At the PBE+D3(BJ) level, SnMoSe3Te [P3m1] shows an E_form of -0.29 eV atom⁻¹.
According to PBEsol, Ti₂CN [#12] (ordered variant in C2/m) has an E_form of -1.48 eV atom⁻¹.
According to LDA, InB7N8 [Cmm2] (remark: doubtful: it includes the strain energy of another functional's geometry) has an E_form of -0.96 eV atom⁻¹.
According to r²SCAN, Sr₃O₂S [#164] (remark: doubtful: it includes the strain energy of another functional's geometry) has an E_form of -2.73 eV atom⁻¹.
At the r²SCAN level, MoSiC₂ [#156] (remark: doubtful: it includes the strain energy of another functional's geometry) shows an E_form of 0.15 eV atom⁻¹.
At the r²SCAN level, ordered SnS₀.₅Se₁.₅ [#156] (remark: doubtful: it includes the strain energy of another functional's geometry) shows an E_form of -0.43 eV atom⁻¹.
At the PET-MAD-S 1.6 (machine-learned potential) level, GaAlBN₃ [#156] shows an E_form of -0.90 eV atom⁻¹.
At the PBEsol level, BeTeO4 [I-4] shows an E_form of -1.43 eV atom⁻¹.
According to PBE, Ti₂ZrC₃ [#164] has an E_form of -0.85 eV atom⁻¹.
At the PET-OMAD-S (machine-learned potential) level, CdPbSe₂ [#166] shows an E_form of -0.50 eV atom⁻¹.
At the PBEsol level, MgHgZnTe3 [Cm] shows an E_form of -0.43 eV atom⁻¹.
According to PBE, Pd₃Ag₃Sn₂ [#25] has an E_form of -0.16 eV atom⁻¹.
At the r²SCAN level, TaBiAs₂O₁₀ [#6] (remark: doubtful: it includes the strain energy of another functional's geometry) shows an E_form of -1.39 eV atom⁻¹.
At the PET-OMat-S (machine-learned potential) level, AgIn₄AuSn₄ [#5] shows an E_form of -0.07 eV atom⁻¹.
At the PET-OMAD-S (machine-learned potential) level, ordered Sc₀.₅Ga₀.₅N [#156] shows an E_form of -1.13 eV atom⁻¹.
At the PET-OMAD-S (machine-learned potential) level, BiTeI [#14] (remark: doubtful: it includes the strain energy of another functional's geometry) shows an E_form of -0.37 eV atom⁻¹. As measured, BiTeI (P3m1) has a formation enthalpy of -82.58 kJ/mol (298 K, EMF data of Aliev and Babanly 2008).
At the PBE+D3 level, HgZnSeTe [#160] shows an E_form of -0.16 eV atom⁻¹.
At the PET-OMat-S (machine-learned potential) level, Ge₃Hf₃N₈ [#6] shows an E_form of -0.74 eV atom⁻¹.
At the PBEsol level, AuNaTe4 [P2/c] shows an E_form of -0.23 eV atom⁻¹.
According to PBEsol, Ti2CrPt [Fm-3m] has an E_form of -0.54 eV atom⁻¹.
According to rSCAN, SnO₂ [#154] (remark: doubtful: it includes the strain energy of another functional's geometry) has an E_form of -1.48 eV atom⁻¹. In experiments on SnO2 (tetragonal, P42/mnm), the formation enthalpy is -580.7 kJ/mol, or -2.006 eV/atom (298 K).
According to PET-OMat-S (machine-learned potential), TaNbC [#11] has an E_form of -0.57 eV atom⁻¹.
At the LDA level, CdBe₂N₂ [#164] (remark: doubtful: it includes the strain energy of another functional's geometry) shows an E_form of -0.67 eV atom⁻¹.
At the r2SCAN+D3(BJ) level, SnGe3 [P-6m2] (remark: doubtful: it includes the strain energy of another functional's geometry) shows an E_form of 0.06 eV atom⁻¹.
At the PBE level, Zr₂SnTiO₈ [#121] shows an E_form of -2.78 eV atom⁻¹.
According to PBE, RuPtPdNi [#47] (remark: doubtful: it includes the strain energy of another functional's geometry) has an E_form of 0.16 eV atom⁻¹.
According to LDA, RuNiAl₄ [#166] (remark: doubtful: it includes the strain energy of another functional's geometry) has an E_form of -0.38 eV atom⁻¹.
At the AM05 level, ZrVCSi [R3m] (remark: doubtful: it includes the strain energy of another functional's geometry) shows an E_form of -0.52 eV atom⁻¹.
At the LDA level, BaSrSnTiO₆ [#25] shows an E_form of -3.08 eV atom⁻¹.
According to PBE, PtPdGe [#189] has an E_form of -0.48 eV atom⁻¹.
According to LAK, In₂GaSb₃ [#8] (remark: doubtful: it includes the strain energy of another functional's geometry) has an E_form of -0.28 eV atom⁻¹.
At the PET-MAD-S 1.6 (machine-learned potential) level, ordered SnS₀.₅Se₀.₅ [#166] shows an E_form of -0.42 eV atom⁻¹.